First-principles data

Within HSE06@PBE, δ-GaSe in P63mc is found to have a calculated energy gap of 1.54 eV. When GaSe (P63mc) is measured, the band gap is 2.3 eV (film, 3 layers, 77 K, scanning tunnelling spectroscopy).
LaYNb2O8 in C2 was studied in DFT-HSE06, where its calculated energy gap equals 5.13 eV.
Within PBE+D3, CdGeI6 in P312 is found to have a calculated energy gap of 0.00 eV.
Within HSE06@PBE, ZrGeO4 in I41/a is found to have a calculated energy gap of 5.99 eV.
HgMnO3 in Pm-3m was studied in DFT-PBE, where its calculated energy gap equals 0.00 eV.
Within DFT (LDA), the (11-20) facet of ordered Sn0.25Si0.75 in P3m1 (10.0 Å film, hydrogen-capped) is found to have a calculated energy gap of 1.05 eV.
Within DFT-HSE06, ordered Cd0.5Zn0.5Sn0.25Ge0.75O3 in R3 is found to have a calculated energy gap of 3.45 eV.
The (10-10) surface of TiSiC2 in P63mc (13.8 Å film) was studied in DFT (LDA), where its calculated energy gap equals 0.30 eV.
Within vdW-DF-cx, MgPbO2 in P4/nmm is found to have a calculated energy gap of 1.87 eV.
The (100) facet of CuBiOTe in P4/nmm (8.0 Å film) was studied in PBE+D3(BJ) (remark: doubtful: the gap is so narrow that the bands may be crossed or inverted), where its calculated energy gap equals 0.09 eV. When bulk CuBiOTe (P4/nmm) is measured, the band gap is 0.4 eV (optical measurement).
InScAl2O6 in Cm was studied in HSEsol, where its calculated energy gap equals 5.15 eV.
Within DFT (LDA), Bi2O2Se in I4/mmm is found to have a calculated energy gap of 0.29 eV.
Within DFT-HSE06, the (100) facet of Ga2S3 in Imm2 (5.4 Å film) is found to have a calculated energy gap of 3.02 eV. As measured, bulk Ga2S3 (Cc) has a band gap of 3.4 eV.
Within DFT (LDA), tetragonal BaFe2As2 in I4/mmm (remark: doubtful) is found to have a calculated energy gap of 0.00 eV. Measurements on BaFe2As2 (phase not stated) find a band gap of 0 eV (a metal, no gap).
ordered Na0.5Li0.5BiO3 in R32 was studied in DFT-PBEsol, where its calculated energy gap equals 0.58 eV.
The (110) facet of zinc-blende ZnO (9.7 Å film) was studied in HSE06@PBE, where its calculated energy gap equals 2.78 eV. Experimentally, bulk ZnO (zinc blende, F-43m) has a band gap of 3.27 eV.
The (110) surface of YSc3InN5 in I4mm (9.2 Å film) was studied in DFT-PBEsol, where its calculated energy gap equals 0.69 eV.
Within DFT-HSE06, a two-dimensional crystal of ordered PtSe0.25S1.75 in P3m1 (2 layers) is found to have a calculated energy gap of 1.65 eV.
Within DFT-HSE06, the (10-11) surface of trigonal Te in P3121 (17.9 Å film) is found to have a calculated energy gap of 0.00 eV. When bulk Te (P3121) is measured, the band gap is 0.33 eV.
Within DFT-PBEsol, the (110) facet of B2 AlPd (4.3 Å film) is found to have a calculated energy gap of 0.00 eV.
A two-dimensional crystal of SnSO4 in Pnma (1 layer) was studied in HSE06@PBE, where its calculated energy gap equals 5.61 eV.
The (111) facet of Al3Ag in Pm-3m (18.8 Å film) was studied in RPBE, where its calculated energy gap equals 0.00 eV.
chalcopyrite CuInSe2 in I-42d was studied in HSEsol, where its calculated energy gap equals 0.67 eV. As measured, CuInSe2 (I-42d) has a band gap of 1.01 eV (chalcopyrite, 300 K).
Within PBEsol+D3(BJ), the (100) facet of In2PBr in Pmn21 (8.3 Å film) is found to have a calculated energy gap of 0.30 eV.